Computed values

formula, symmetry, system, theory, remark, result, lab value
Ga3 Ti4 W1, "P4/mmm, no. 123", -, PET-OMat-S (machine-learned potential), -, average volume per atom 15.9 A^3/atom, -
rocksalt GaN, "Fm-3m, no. 225", (111) plane strained biaxially by -2%, PET-OMat-S+D3(BJ) (machine-learned potential), -, average volume per atom 9.2 A^3/atom, unstrained GaN (P63mc): volume = 11.52 Å³/atom (diffraction)
Al2 Y1, "P6/mmm, no. 191", (0001) plane strained biaxially by +1%, DFT (LDA), doubtful, E_strain 2.135 meV per atom, -
Ce1 Cl6 Cs1 Na2, "R3, no. 146", -, optB88-vdW+U, -, maximum spin magnetic moment on a single atom 0.988 Bohr magnetons, -
CoNi2Cu, R-3m, -, r2SCAN+rVV10, -, density of states N(E) averaged over approximately EF ± 0.2 eV 0.849 states/eV per atom; avg. Fermi velocity vF 3.977 10⁵ m/s; spin polarization around the Fermi energy -66.06 %; maximum spin magnetic moment on a single atom 1.986 Bohr magnetons, -
epsilon-Au3In, -, -1% strain applied along the [001] axis, PET-MAD-S 1.6 (machine-learned potential), -, average volume per atom 18.6 A^3/atom, unstrained Au3In (Pmmn): volume = 17.98 Å³/atom (diffraction)
TiNbWAg, Pmmm, -, DFT (r2SCAN), -, average volume per atom 16.7 A^3/atom, -
Ga5 In1 N1 P1 Sb4, "Pmm2, no. 25", -, optB88-vdW, -, density of states N(E) averaged over approximately EF ± 0.4 eV 0.085 states/eV per atom, -
SnSi3C2Ge2, Pmm2, -, optB88-vdW, doubtful: it includes the strain energy of another functional's geometry, formation energy 0.40 eV/atom, -
Ca4SeSF4, C2/m, -, DFT (r2SCAN), -, ε∞ (isotropic average) 3.288; long-wavelength index of refraction (isotropic average) 1.813, -
As1 In4 P2 Sb1, "P-4m2, no. 115", -, hybrid DFT (HSE06), -, calculated bandgap 0.52 eV, -
Ba2 Ca1 Nb2 O9 Sr1, "P-3m1, no. 164", -, DFT (r2SCAN), -, calculated bandgap 3.44 eV, -
Mo1 Nb1 Ni1 Ta1, "F-43m, no. 216", in the unit cell of TaNbMoRh, hybrid DFT (HSE06), -, density of states N(E) averaged over approximately EF ± 0.2 eV 0.317 states/eV per atom; spin polarization around the Fermi energy 0.93 %; maximum spin magnetic moment on a single atom 1.172 Bohr magnetons, -
N1 O2 Sc1 Ti1, "I212121, no. 24", -, MACE-MPA-0 (machine-learned potential), -, softest optical mode frequency at q = 0 (negative if unstable) -168.2 1/cm, -
As2 Na2 Th1, "P-3m1, no. 164", (11-20) plane strained biaxially by +1.2%, hybrid DFT (HSE06), -, calculated bandgap 1.73 eV, -
Ga1 N4 Sc3, "I4/mmm, no. 139", in the unit cell of Sc3InN4, hybrid DFT (HSE06), -, calculated bandgap 1.72 eV, -
Ag8 Cu1, "I4/mmm, no. 139", -, WC, -, average volume per atom 16.3 A^3/atom, -
SnGeTe2, P4/mmm, -, SCAN+rVV10, -, average volume per atom 28.7 A^3/atom, -
YP5, P21/m, +0.8% uniaxial strain along [010], hybrid DFT (HSE06), -, softest optical mode frequency at q = 0 (negative if unstable) 106.0 1/cm, -
CoInSi, P21/m, +1% biaxial strain in the (010) plane, PET-OMat-S (machine-learned potential), -, average volume per atom 16.0 A^3/atom, -
In2 La1 Zn1, "C2/m, no. 12", -, SOGGA, -, density of states N(E) averaged over approximately EF ± 0.4 eV 0.492 states/eV per atom, -
Ag1 Au1 Cu1 In2, "P3m1, no. 156", -, DFT (r2SCAN), -, formation energy -0.07 eV/atom, -
CsRbMg2P2, P4mm, -, vdW-DF3-opt1, -, average volume per atom 27.0 A^3/atom, -
Co1 Ni1 Zr2, "P21/m, no. 11", (001) plane strained biaxially by -0.5%, r2SCAN+rVV10, -, density of states N(E) averaged over approximately EF ± 0.2 eV 0.808 states/eV per atom; E_strain 0.406 meV per atom; average of the two in-plane principal stresses (tension taken as positive) -0.796 GPa, -